Ti5Ru [Cmmm], uniaxially strained by +3% along [100] by optB86b-vdW -> density of states N(E) averaged over approximately EF ± 0.2 eV 1.300 states/eV per atom
LaRhNiGa2 [I-4m2], keeping the SrRhNiGa2 lattice by rVV10 -> density of states N(E) averaged over approximately EF ± 0.2 eV 0.717 states/eV per atom
Ba2AgSb [R3m] by GGA-PBEsol -> cell volume per atom 41.7 Å³/atom
HfTiO4 [P-421m] by WC -> calculated band gap Eg 2.37 eV; vs measured: HfTiO4 (orthorhombic, Pbcn): optical gap 3.42 eV (nanostructure, nanocrystalline sputtered film, allowed indirect transition, optical transmission)
BaWF6 [Fm-3m], uniaxially strained by -1% along [001] by r2SCAN meta-GGA -> ΔE vs. the undeformed cell 0.794 meV/atom, uniaxial tensile stress (negative in compression) -1.199 GPa
TiW2RuN4 [P-3m1] by HSE06 hybrid DFT -> formation energy from the elements -0.42 eV atom⁻¹
TiCoZn [Cmcm] by HSE06 hybrid DFT -> density of states N(E) averaged over approximately EF ± 0.2 eV 0.402 states/eV per atom, Voigt–Reuss–Hill shear modulus 64.73 GPa, Young's modulus E in the Hill approximation 171.7 GPa, Poisson's ratio (Voigt–Reuss–Hill average) 0.326, longitudinal sound speed in the polycrystalline material 5.901 km/s, transverse acoustic velocity vT in polycrystalline form 2.998 km/s
TaNbWMo3 [Pm] by GGA-PBEsol (remark: doubtful: it relaxed to a cell whose proportions differ from the given one's by over 8%) -> bulk modulus K 260 GPa
Ti3V3C4Si2 [P3m1] by GGA-PBEsol -> formation energy from the elements -0.77 eV atom⁻¹
Ba2AlTaO6 [Fm-3m] by r2SCAN+D3(BJ) -> ε(0) 23.0
TaRuP [F-43m], on the lattice of TaRuAs by HSE06 hybrid DFT -> calculated band gap Eg 1.35 eV
CaPtGeSi2 [I4mm] by PET-OMat-S (machine-learned potential) -> Voigt–Reuss–Hill shear modulus 28.41 GPa, Young's modulus E in the Hill approximation 77.27 GPa, elastic stiffness constant C11 112.6 GPa, elastic stiffness constant C12 74.98 GPa, elastic stiffness constant C13 77.84 GPa, elastic stiffness constant C33 149.4 GPa
NaMnSb [P4/nmm], uniaxially strained by -1.5% along [100] by HLE17 -> maximum site-projected spin moment 4.380 μB; vs measured: unstrained NaMnSb (P4/nmm): ordered moment 4.08 μB (for Mn, at 24 K, by neutron diffraction)
Ba2MgS2Br2 [I4/mmm], +1% biaxial strain in the (100) plane by GGA-PBEsol -> lowest optical-branch frequency at the BZ center (negative for an imaginary mode) 44.76 1/cm, average high-frequency dielectric constant 4.418, orientationally averaged refractive index in the long-wavelength limit 2.102
TaMo2N3 [R32] by r2SCAN meta-GGA -> cell volume per atom 10.3 Å³/atom
CaRu2S2O4 [C2] by GGA-PBEsol (remark: doubtful: the cell and its end members may not have kept one structure) -> formation energy referenced to the P-31m phases of CaRu2O6 and CaRu2S6 103.8 meV/atom